First-principles data

TeSO4 [Cc, No. 9] by DFT-r2SCAN -> volume 15.1 Å³/atom
ordered ZnSnSb0.5P1.5 [C2, No. 5] by r2SCANh -> volume 24.5 Å³/atom
orthorhombic VCaO3 by r2SCAN+U -> volume 10.8 Å³/atom
Sc2Co12P7 [P-6] by r2SCAN+rVV10 -> volume 11.2 Å³/atom
Al4PdTi3 [P4/mmm, No. 123] by DFT-r2SCAN -> volume 15.6 Å³/atom
W23OsN48 [C222, No. 21] by DFT-r2SCAN -> volume 20.7 Å³/atom
MgHgSi2As4 [I-4] by DFT-r2SCAN -> volume 23.7 Å³/atom
Pb9TiO11 [P4] by r2SCAN+rVV10 -> volume 18.1 Å³/atom
Zn2ZrMg [P4/mmm, No. 123] by r2SCAN+rVV10 -> volume 17.6 Å³/atom
WSn3O6 [C2/c, No. 15] by DFT-r2SCAN -> volume 18.9 Å³/atom
Nb2B5 [C2/c, No. 15] by DFT-r2SCAN -> volume 8.9 Å³/atom
antifluorite magnesium germanide by r2SCAN+rVV10 -> volume 21.2 Å³/atom
ilmenite-type MnNiO3 by DFT-r2SCAN -> volume 9.3 Å³/atom
ordered SnSe0.0625S1.9375 [R3m, No. 160] by r2SCANh -> volume 23.6 Å³/atom
ordered HgSe0.5S0.5 [P-4m2, No. 115] by r2SCAN+rVV10 -> volume 27.3 Å³/atom
Nb2HfC3 [P-3m1, No. 164] by r2SCAN+rVV10 -> volume 11.6 Å³/atom
Pt2MgGe [P6_3/mmc, No. 194] by DFT-r2SCAN -> volume 16.6 Å³/atom
Zr3C2 [C2/m, No. 12], NSP calculation by DFT-r2SCAN -> volume 15.7 Å³/atom
Sc2SiSe [Cmcm] by DFT-HSE06 -> volume 19.0 Å³/atom
W2TmCsO8 [P-3m1, No. 164] by DFT-HSE06 -> volume 21.8 Å³/atom
spinel manganese gallate by DFT-HSE06 -> volume 10.7 Å³/atom
PdMgLa [P-62m, No. 189] by DFT-r2SCAN -> volume 24.0 Å³/atom
Ba2TiS4 [P21/c], no spin by r2SCAN+rVV10 -> volume 27.5 Å³/atom; vs experiment: Ba2TiS4 (Pnma): volume 27.27 Å³/atom (diffraction)
Ag2CdSiTe4 [Pc] by DFT-HSE06 -> volume 31.8 Å³/atom
ruthenium by DFT-r2SCAN -> volume 13.5 Å³/atom; vs experiment: volume 13.55 Å³/atom (diffraction)
CuNi2Dy2 [Immm, No. 71] by DFT-r2SCAN -> volume 17.4 Å³/atom
Ga2BaSb2 [Pnma, No. 62] by r2SCAN+rVV10 -> volume 29.1 Å³/atom; vs experiment: volume 29.04 Å³/atom (293 K, diffraction)
ZrCrSr2O6 [I4/m, No. 87] by DFT-HSE06 -> volume 12.4 Å³/atom
CsTlF4 [Pbcm] by DFT-r2SCAN -> volume 19.8 Å³/atom
CaNi4Sn2 [I4/mcm] by DFT-r2SCAN -> volume 16.2 Å³/atom
TiSe5 [Cmcm, No. 63] by vdW-DF3-opt2 -> volume 24.0 Å³/atom
Hf3Se5 [P31m, No. 157] by r2SCAN+rVV10 -> volume 27.1 Å³/atom